First-principles data

hcp Cd (P63/mmc)
functional: PBEsol
elastic stiffness coefficient c$_{33}$: 55.5 GPa
elastic stiffness coefficient c$_{44}$: 19.4 GPa
elastic stiffness coefficient c$_{66}$: 32.0 GPa
expt.: C33 = 51.3 GPa (hexagonal, single crystal, 293 K, isothermal), C44 = 19.8 GPa (hexagonal, single crystal, 298 K), C66 = 36.5 GPa (hexagonal, single crystal)

B1 scandium(III) nitride
functional: HSEsol
a: 4.460 Å
expt.: a = 4.496 Å (NaCl type, 298 K)

cubic Laves phase Ru$_2$La
functional: r2SCAN
E$_f$: -0.10 eV per atom

CrCl2 (Pnnm)
functional: MS2
volume: 23.7 Å3/atom
expt.: volume = 23.00 Å³/atom (diffraction)

antigorite m = 17 (Mg$_{48}$Si$_{34}$O$_{147}$H$_{62}$)
functional: BLYP
bulk elastic modulus: 55 GPa

IrAs3 (Im-3)
functional: r2SCANh
calculated direct band gap: 0.86 eV

SbTeI (antimony telluride iodide) (#12), geometry optimized at the r²SCAN+rVV10 level
functional: G₀W₀@r2SCAN, plus r2SCAN's shift by spin-orbit coupling
calculated bandgap: 1.28 eV
expt.: SbTeI (phase not stated): optical gap = 1.28 eV (in the basal plane, light polarised E perpendicular to c)

3C-gallium monophosphide, r2SCAN-D4 optimized structure
functional: r2SCAN
remark: of the electrons alone, at long wavelengths
RI: 3.05
birefringence magnitude: 0.000
expt.: refractive index = 3.452 (zincblende, 300 K)

fluorite-type strontium dichloride
functional: vdW-DF3-opt2
calculated bandgap: 5.10 eV
expt.: band gap = 7.5 eV

Ag$_5$IO$_6$ (pentasilver orthoperiodate) (#167), structure relaxed at the r²SCAN level
functional: G₀W₀@r2SCAN
calculated bandgap: 1.20 eV
expt.: band gap = 1.4 eV (optical)

stannite-type copper cadmium tin selenide
functional: AM05
a: 5.819 Å
c-axis lattice parameter: 11.446 Å
expt.: a = 5.825, c = 11.389 Å (295 K, powder XRD)

IrGe (Pnma)
functional: PBE
E$_f$: -0.30 eV per atom
expt.: formation enthalpy = -66.2 kJ/mol (by direct synthesis calorimetry)

211 MAX phase AlTa$_2$C
functional: rev-vdW-DF2
shear modulus (isotropic average): 125 GPa
isotropic modulus of elasticity E: 310 GPa
isotropic Poisson's ratio: 0.241
elastic stiffness coefficient c$_{11}$: 345 GPa
elastic stiffness coefficient c$_{12}$: 119 GPa
elastic stiffness coefficient c$_{13}$: 133 GPa
expt.: shear modulus = 121 GPa (polycrystal, experiment), Young's modulus = 292 GPa (polycrystal, experiment), Poisson's ratio = 0.2 (211 MAX phase)

rhombohedral perovskite lanthanum aluminum oxide
functional: rev-vdW-DF2
bulk elastic modulus: 190 GPa
expt.: bulk modulus = 190 GPa

TiCl$_4$ (titanic chloride) (#14)
functional: HSEsol
E$_f$: -1.73 eV per atom

NbFeSb (F-43m)
functional: MS2
bulk elastic modulus: 181 GPa